At the PBEsol level, SrBPO5 (space group P3_1) shows a calculated width of the largest electronic gap close to EF of 5.406 eV and a calculated E_gap (HOMO-LUMO) of 5.406 eV.

At the HISS level, a gallium-for-indium substitution in CuInBrI3 (space group P1) (site fraction 1/5) shows a calculated width of the largest electronic gap close to EF of 3.124 eV and a calculated E_gap (HOMO-LUMO) of 3.124 eV.

According to PBEsol, cubic SrTiO3 has a calculated width of the largest electronic gap close to EF of 1.852 eV and a calculated E_gap (HOMO-LUMO) of 1.852 eV. As measured, it has a band gap of 3.2 eV (powder, photoelectrochemical photocurrent spectrum).

According to TM, a barium-for-rubidium substitution (6-fold site) in rubidium rhodium hydride (Rb3RhH6) (space group Fm-3m) (site fraction 1/12) has a calculated width of the largest electronic gap close to EF of 2.762 eV and a calculated E_gap (HOMO-LUMO) of 0.000 eV.